DFT results

At the DFT-r2SCAN level, NaAu<sub>2</sub>Ga (#62) shows a shear modulus of 20 GPa and a Young's modulus of 55 GPa.
According to r2SCAN, of the electrons alone, at long wavelengths, germanium disulfide (#122) has a birefringence of 0.045 and a refractive index of 2.305. As measured, GeS2 (amorphous) has a refractive index of 2.2 (at 589 nm).
According to r2SCAN+rVV10, AgHg<sub>2</sub>AlTe<sub>4</sub> (#121) has a calculated band gap of 0.54 eV.
According to strained cells' stresses (r2SCAN), RbZn(SO<sub>4</sub>)Cl (#14) has a longitudinal modulus, as AMSET was given it of 35 GPa.
According to DFT-PBEsol, Ti4GaSn (P-6m2) has a volume of 16.7 Å³ per atom.
At the DFT-HSE06 level, Cu<sub>2</sub>CdSiSe<sub>4</sub> (#121) shows a calculated least direct gap of 1.52 eV and a calculated band gap with spin-orbit coupling of 1.44 eV.
At the r2SCAN+rVV10 level, Ba<sub>4</sub>Zr<sub>3</sub>O<sub>10</sub> (#139) shows a calculated band gap of 3.73 eV.
According to DFT-r2SCAN, ZrCo<sub>2</sub>Si<sub>2</sub> (#139) has a magnetic moment of 0.00 μB per atom.
According to r2SCAN+rVV10, K<sub>2</sub>SnTe<sub>5</sub> (#140) has a bulk modulus of 21 GPa.
At the r2SCANh level, DyO(NO<sub>3</sub>) (#54) (remark: without LO-TO splitting) shows a highest zone-center phonon of 1711 cm⁻¹.
According to strained cells' levels (r2SCAN, without spin-orbit coupling), NaSb<sub>3</sub>O<sub>4</sub>Br<sub>2</sub> (#38) has an electrons' deformation potential of 4.5 eV.
At the Slack's formula on r2SCAN+rVV10's elastic constants level, chalcopyrite silver gallium telluride shows a lattice thermal conductivity at 300 K by Slack's formula of 1.2 W/(m K). Experimentally, it has a thermal conductivity of 1 W/(m K) (chalcopyrite, 300 K).
According to the Boltzmann equation for a metal (r2SCAN, scaled by Ziman's formula, with PBEsol's spin-orbit correction), Ta<sub>4</sub>MoAs<sub>4</sub> (#87) has a phonon-limited resistivity at 77 K by Ziman's formula in r2SCAN, with any correction for spin-orbit coupling of 10.34 μΩ cm.
According to HSE06, on the structure from r2SCAN+U+rVV10, Bi<sub>17</sub>W<sub>3</sub>O<sub>34</sub> (#1) has an electronic permittivity of 5.43.
According to DFT-r2SCAN, CdSn<sub>3</sub>Ta<sub>2</sub>O<sub>9</sub> (#8) has a magnetic moment of 0.00 μB per atom.
At the r2SCAN+rVV10, for one domain at 0 K level, Er3GaS6 (Cmc21) shows a size of the longitudinal piezoelectric coefficient d along c of 1.3 pC/N.
According to DFT-r2SCAN, a (221)-oriented Ni<sub>5</sub>ZnAl<sub>2</sub> surface (#65) (nonmagnetic calculation) has a surface energy of 2.01 J/m².
At the DFT-r2SCAN level, SrAl<sub>9</sub>ZrO<sub>15</sub>(BO<sub>3</sub>) (#176) shows a magnetic moment of 0.00 μB per atom.
According to DFT-r2SCAN, Fe<sub>2</sub>CoB<sub>2</sub> (#65) has a bulk modulus of 202 GPa.
According to DFT-r2SCAN, Pb2YSbO6 (Fm-3m) has a volume of 14.5 Å³ per atom. Experiment gives Pb2YSbO6 (C2/c) a volume of 14.33 Å³/atom (300 K, diffraction).
At the r2SCAN+rVV10 level, BiCuPtS3 (P212121) shows a formation energy of -0.47 eV per atom.
According to DFT-r2SCAN, Ca<sub>3</sub>MgTe<sub>4</sub> (#65) has a magnetic moment of 0.00 μB per atom.
At the DFT-r2SCAN level, Pd<sub>5</sub>GaP (#123) shows a formation energy of -0.58 eV per atom.
At the r2SCAN+rVV10 level, K2TlGdI6 (P21/c) shows a bulk modulus of 14 GPa.